DFT results

Ca<sub>2</sub>Cl<sub>2</sub>NiO<sub>10</sub>Te<sub>4</sub> (P-1, #2), neutral O vacancy (V<sub>O</sub>) (site 5 of 5), calculated in a cell of 38 atoms by HSE06 -> computed widest gap near the Fermi level 2.673 eV, computed gap between filled and empty levels 2.673 eV, net spin moment of the cell 4 μB, largest spin moment on one atom 1.720 μB
ordered Ga<sub>0.4</sub>Al<sub>0.6</sub>N (I-4m2, #119), Al-site Pb (Pb<sub>Al</sub>) (site 1 of 2), on 1 of 15 sublattice sites by r2SCAN -> computed widest gap near the Fermi level 2.009 eV, computed gap between filled and empty levels 0.261 eV [experimental value: Ga0.4Al0.6N (alloy, P63mc): band gap = 5.0 eV (film, 10 K, band-edge photoluminescence peak)]
MgO<sub>8</sub>Sc<sub>4</sub>Zn (R3m, #160), neutral Sc vacancy (V<sub>Sc</sub>) (6-fold site), calculated in a cell of 28 atoms by DD-r2SCANH (remark: doubtful) -> computed widest gap near the Fermi level 2.912 eV
ordered Ge<sub>0.75</sub>Si<sub>0.25</sub> (Pmc2<sub>1</sub>, #26), neutral Si on the Ge site (Si<sub>Ge</sub>) (site 3 of 3), calculated in a cell of 32 atoms by HSE06 -> computed widest gap near the Fermi level 0.754 eV, computed gap between filled and empty levels 0.754 eV
Fr2AgAuCl6 (I4/mmm) by BEEF-vdW -> computed widest gap near the Fermi level 1.850 eV, computed gap between filled and empty levels 0.704 eV
scheelite-type barium molybdate, Mo-site Rh (Rh<sub>Mo</sub>), on 1 of 4 sublattice sites by HSE06 (remark: doubtful) -> computed widest gap near the Fermi level 1.600 eV [experimental value: undoped BaMoO4 (scheelite, I41/a): optical gap = 4.3 eV (powder, solid-state synthesis at 900 C, crystallite size 154 nm, UV-Vis absorption)]
BeCdGe<sub>2</sub>P<sub>4</sub> (I-4, #82), Cd-site Hg (Hg<sub>Cd</sub>), on 1 of 5 sublattice sites by LDA -> computed widest gap near the Fermi level 0.848 eV, computed gap between filled and empty levels 0.848 eV
BaSrAl4O8 (P-31m) by DD-PBE0 -> computed widest gap near the Fermi level 7.848 eV, computed gap between filled and empty levels 7.848 eV